crystal & symmetry & case & theory & remark & result & experiment \\
\hline
Cu2Se & Pn-3m & - & PBEsol & - & cell volume per atom 22.7 Å³ per atom & Cu2Se (F-43m): volume = 16.60 Å³/atom (diffraction) \\
trigonal CdZn5S6 & P3m1, #156 & (0001)-plane biaxial strain: +3%, cell clamped out of plane & PBEsol+D3 & - & average electron effective mass 0.14 m0 & - \\
HfZrSn2Te8 & - & sheet & LDA & - & D(E) averaged from about 0.2 eV below to about 0.2 eV above E_F 0.353 states/eV per atom & - \\
rhombohedral Co2PdNi & R-3m, #166 & - & PBEsol & - & computed bandgap energy 0.00 eV & - \\
TiVSi4 & Amm2 & - & SevenNet-0 (machine-learned potential) & without LO-TO splitting & highest Γ-point phonon frequency 364 cm-1 & - \\
tetragonal Ba2FeNbO6 & P4/mmm, #123 & biaxially strained by +1.6% in the (001) plane & PBEsol & - & cell length a 4.058 angstrom; unit cell dimension c 8.136 angstrom; mass density 6.436 g/cm3; average nearest-neighbor distance ⟨d_NN⟩ 2.151 angstrom; shortest O–neighbor distance in the first coordination shell 1.949 angstrom; maximum first-shell bond length around oxygen 2.119 angstrom & - \\
BP & - & ultrathin sheet & PBE & - & average in-plane Young's modulus of the sheet 135.2 N/m & - \\
tetragonal ordered Sr0.5Ca0.5S & P4/mmm, #123 & - & rVV10 & - & cell volume per atom 25.6 Å³ per atom & - \\
Al3InN4 & Pm-3m & -3% uniaxial strain along [110], other dimensions held & PBE0@PBE & - & computed lowest direct band-gap energy E_dir 5.535 eV & - \\
hexagonal ordered W0.125Mo0.875N & P-6m2, #187 & biaxially strained by +1.6% in the (0001) plane & PBE & - & D(E) averaged from about 0.4 eV below to about 0.4 eV above E_F 0.425 states/eV per atom; E(ε) − E(0) 10.33 meV per atom; direction-averaged in-plane stress σ_ip (positive for tension) 10.41 GPa & - \\
hexagonal Cu8CrO6 & P63cm, #185 & - & PBE+U & - & cell volume per atom 12.8 Å³ per atom & - \\
CuSn4 & Ccce & - & RPBE & doubtful & D(E) averaged from about 0.2 eV below to about 0.2 eV above E_F 0.445 states/eV per atom & - \\